DFT results

* molybdenum manganese telluride MoMn₃Te₄ (space group P4̄3m): SOGGA (remark: doubtful) total magnetic moment per atom 1.1 Bohr magnetons per atom
* γ′-Co₃Ti, -3% biaxial strain in the (110) plane: LDA+SOC electronic DOS in a window of about ±0.2 eV centered on the Fermi energy 1.378 states/eV per atom, highest spin moment of any atom 0.054 Bohr magnetons, magnitude of the largest atomic orbital magnetic moment 0.003 Bohr magnetons
* TaMoSi2C4 (space group P3m1): PBEsol V/N 12 Å3/atom
* NbCo2 (space group P63/mmc), -1.5% uniaxial strain along [0001], other dimensions held: HSE06 total magnetic moment per atom 1.6 Bohr magnetons per atom
* CdGa₄P₄Se (space group R3m): r²SCAN ρ_calc 4.561 g/cm³, average nearest-neighbor distance 2.390 Å, lattice constant a 3.904 Å, lattice parameter c 49.16 Å, average distance from the P site to its 4 nearest neighbors 2.384 Å
* MgVN2 (space group R-3m), spins alternating (11-20) planes: HISS highest spin moment of any atom 0.850 Bohr magnetons
* calcium copper germanide Ca₂CuGe₂ (space group C2/m): optPBE-vdW calculated band gap 0.0 eV
* MoRuIrO6 (space group P3m1), -2.4% biaxial strain in the (0001) plane: PBEsol total magnetic moment per atom 0.2 Bohr magnetons per atom
* CdSiBr6 (space group R-3): HSE06 (remark: doubtful: it includes the strain energy of another functional's geometry) formation energy from the elements -0.7 eV atom⁻¹
* Sc4In3N7 (space group I4/mmm), I4/mmm order with 19% unlike pairs: TPSS (remark: doubtful: it includes the strain energy of another functional's geometry) formation energy from the elements -1.0 eV atom⁻¹
* hcp Al, +3.6% shear strain between [0001] and [11-20]: LAK electronic DOS in a window of about ±0.2 eV centered on the Fermi energy 0.378 states/eV per atom, average Fermi velocity 15.02 10⁵ m/s
* intermetallic YTiNi (space group Pnma): SevenNet-l3i5 (machine-learned potential) (remark: doubtful: it relaxed to a cell whose proportions differ from the given one's by over 8%) bulk modulus K 93 GPa
* tungsten sulfide WS₂ (space group P6̄m2), at 1.5 GPa: rVV10 calculated band gap 1.1 eV [experiment: WS2 (P-6m2): optical gap 2.0 eV (film, 1 layer, photoluminescence)]
* HfS₄Se₄Ti₂Zr (space group C2/m), at 4 GPa: HSE06+D3(BJ) (remark: doubtful: the k-points may have missed a band edge, or a crossing of bands) calculated E_g^dir 0.205 eV
* 4H-Ge (space group P63/mmc): Tersoff (force field) V/N 23 Å3/atom [experiment: Ge (Fd-3m): volume 22.63 Å³/atom (298 K, diffraction)]
* yttrium titanium oxide Y₃TiO₆ (space group R3): r²SCAN formation energy from the elements -3.6 eV atom⁻¹
* strontium silicide SrSi₆ (space group P4/mmm): rMS-RPBEl electronic DOS in a window of about ±0.2 eV centered on the Fermi energy 0.549 states/eV per atom
* HfN₂OTi (space group I4mm): HSE06 formation energy from the elements -2.3 eV atom⁻¹
* intermetallic Ta₅Ga₃ (space group I4/mcm), +0.8% biaxial strain in the (110) plane: r²SCAN lattice constant a 10.23 Å, lattice parameter c 5.136 Å, ρ_calc 13.77 g/cm³, average nearest-neighbor distance 2.672 Å, shortest Ga–X distance (X in the first shell) 2.568 Å, maximum distance from Ga to its first-shell neighbors 2.968 Å [experiment: unstrained Ta5Ga3 (I4/mcm): a = 10.22, c = 5.112 Å (single crystal, 293 K, single-crystal X-ray diffraction)]
* C14H8Fe2N6O4S4 (space group P-1), at 8 GPa: SCAN total magnetic moment per atom 0.1 Bohr magnetons per atom
* C₂H₁₂B₂N₂ (space group P2₁/c): rVV10 harmonic average of the effective mass of holes over crystal directions 1.989 m_e
* BaSc4Ga5 (space group P4/mmm): BEEF-vdW formation energy from the elements -0.5 eV atom⁻¹
* Ta2Nb2CrN5 (space group P-6m2): PBEsol total magnetic moment per atom 0.0 Bohr magnetons per atom
* intermetallic Nb₂V₂Pt (space group P2/m): r²SCAN formation energy from the elements -0.2 eV atom⁻¹